Experimentally, unstrained SnHgCu2S4 (I-42m) has a band gap of 0.9 eV (powder, diffuse reflectance). With N12, we obtain for velikite (SnHgCu₂S₄) (uniaxially strained by +2% along [110]) (remark: doubtful: the gap is so narrow that the bands may be crossed or inverted) a computed lowest direct band-gap energy E_dir of 0.026 eV.
Calculations on OsSmGe₃ (I4mm, No. 107) with PET-OMat-S (machine-learned potential) (remark: without LO-TO splitting) yield a top zone-centre optical mode of 272 cm-1.
With LDA, we obtain for Zn₃PCl₃ (Pm, No. 6) a mean high-frequency relative permittivity of 4.574 and a directionally averaged long-wavelength refractive index of 2.139.
Calculations on Sn₂AgMgSr (I4̄m2, No. 119) (uniaxially strained by -1.5% along [001]) with GGA-PBEsol (remark: without LO-TO splitting) yield a top zone-centre optical mode of 241 cm-1.
Calculations on Hf2Ti3Rh (R-3m) with r²SCAN yield an enthalpy of formation of -0.36 eV/atom.
With DD-PBE0+SOC, we obtain for Zn₂CsRbP₂ (P3̄m1, No. 164) a computed band gap of 1.39 eV.
Experimentally, Sn3SSe5 (alloy, P-3m1) has an optical gap of 1.41 eV (300 K, piezoreflectance). Calculations on Sn₃SSe₅ (P3m1, No. 156) with DSH yield a computed lowest direct band-gap energy E_dir of 1.878 eV.
Calculations on IrPtTiMg (F4̄3m, No. 216) with HSE06 yield a lowest zone-centre optic mode frequency (negative when imaginary) of 112.0 cm-1.
Calculations on HfTiCSb (P-6m2) with r²SCAN yield an atomic volume of 16.1 Å³ per atom.
With r²SCAN, we obtain for Al3PAsSb (Cm) an electron band mass of 0.33 m0.
With SCAN, we obtain for NiSrBr₆ (R3̄m, No. 166) an electronic density of states near the Fermi level (within about 0.2 eV) of 0.187 states/eV per atom.
Calculations on CuTa₂ (I4/mcm, No. 140) with HSE06 (remark: doubtful: it includes the strain energy of another functional's geometry) yield an enthalpy of formation of 0.10 eV/atom.
Calculations on Ba2SSe (R-3m) (-1.6% uniaxial strain along [0001]) with HSE06 yield a lattice parameter a of 4.629 Å, a lattice constant c of 22.23 Å, a ρ_calc of 4.658 g/cm^3, a mean distance to the closest neighbouring atom of 3.235 Å, a minimum first-shell coordination distance d_min of Ba of 3.217 Å and a maximum first-shell bond length around barium of 3.287 Å.
With r²SCAN, we obtain for Mg₅S₂Te₃ (I4̄m2, No. 119) (shear strain of +5.4% between the [110] and [001] directions) a strain energy E_s of 5.593 meV/atom and a τ of 1.159 GPa.
With PET-OMAD-S (machine-learned potential), we obtain for Zr₄P₃N (Pm3̄m, No. 221) (remark: doubtful: the cell and its end members may not have kept one structure) a formation energy referenced to the Fm3̄m phases of ZrP and ZrN of 230.2 meV/atom.
Calculations on Ag₂Ge₄Sb₅As (Cm, No. 8) with r²SCAN (remark: without LO-TO splitting) yield a top zone-centre optical mode of 248 cm-1.
Calculations on Al₂CuY (Cmcm, No. 63) with GGA-PBEsol yield a bulk elastic modulus of 92 GPa.
With LDA, we obtain for TiSrF₅ (C2/c, No. 15) (at 6 gigapascals) an atomic volume of 11.6 Å³ per atom.
With r²SCAN, we obtain for Al₃Ir₃Ti₂HfMg₃ (Imm2, No. 44) a highest phonon frequency at q = 0 for the cell used in the calculation of 404.2 cm-1 and a formation energy referenced to the F4̄3m phases of MgTiIrAl and MgHfIrAl of 2.693 meV/atom.
Calculations on La2PdIrAl4 (Amm2) with r2SCAN+SOC (remark: doubtful: it includes the strain energy of another functional's geometry) yield an enthalpy of formation of -0.83 eV/atom.
With AM05, we obtain for AuSi (Immm, No. 71) (remark: without LO-TO splitting) a top zone-centre optical mode of 425 cm-1.
Calculations on Al₅P₃Sb₂ (R3m, No. 160) with PET-OMAD-S (machine-learned potential) yield a bulk elastic modulus of 67 GPa.
With r2SCAN+D3(BJ), we obtain for Bi₂BaS₂O₄ (C2, No. 5) (remark: doubtful: it includes the strain energy of another functional's geometry) a formation energy referenced to the P3̄1m phases of BaBi₂O₆ and BaBi₂S₆ of -12.81 meV/atom.
With GGA-PBEsol, we obtain for Cs2PdSe2 (Immm) a hole conductivity effective mass (directional harmonic mean) of 1.010 m0, a G_VRH of 10.93 GPa, an aggregate Young's modulus Y (VRH) of 29.12 GPa, a Poisson's ratio (Voigt–Reuss–Hill average) of 0.332 and a longitudinal acoustic velocity (polycrystalline average) of 2.770 km s⁻¹.
As measured, In0.5Ga0.5As (alloy, F-43m) has a thermal conductivity of 0.05 W/(cm K) (polycrystal, lattice part, minimum of the alloy series). With GGA-PBEsol, we obtain for GaInAs₂ (P3m1, No. 156) a lowest zone-centre optic mode frequency (negative when imaginary) of 44.09 cm-1, a mean κ_lat (T = 300 K) of 14.72 W/mK, a phonon thermal conductivity κ_ph in the plane normal to c at 300 K of 15.38 W/mK, a c-axis κ_lat at 300 K of 13.40 W/mK and a lattice thermal conductivity (κ_xx + κ_yy + κ_zz)/3 at 300 K with one isotope per element of 14.81 W/mK.
With PET-OMat-S (machine-learned potential), we obtain for In2Ga2AsSbP2 (Pm) a bulk elastic modulus of 54 GPa.
With SevenNet-0 (machine-learned potential), we obtain for V₃NbPt₄ (I4/mmm, No. 139) (cell parameters taken from Co₄NbV₃) (remark: without LO-TO splitting) a top zone-centre optical mode of 363 cm-1.
With r²SCAN, we obtain for RhCsF₆ (R3̄, No. 148) (remark: without LO-TO splitting) a top zone-centre optical mode of 640 cm-1.
With GGA-PBEsol, we obtain for ZnK₂MgH₄F₂ (I4/mmm, No. 139) a hole conductivity effective mass (directional harmonic mean) of 0.491 m0, a G_VRH of 16.68 GPa, an aggregate Young's modulus Y (VRH) of 44.37 GPa, a highest phonon frequency at q = 0 for the cell used in the calculation of 1475 cm-1, a Poisson's ratio (Voigt–Reuss–Hill average) of 0.330 and a longitudinal acoustic velocity (polycrystalline average) of 4.840 km s⁻¹.
With r²SCAN, we obtain for InNbHfC (P3̄m1, No. 164) an enthalpy of formation of -0.70 eV/atom.
Calculations on Nb₃Hf (Fm3̄m, No. 225) with TPSS yield an atomic volume of 18.7 Å³ per atom.
With GGA-PBEsol, we obtain for Al₂PAs (P4̄m2, No. 115) (uniaxially strained by -2.4% along [001]) an atomic volume of 21.4 Å³ per atom.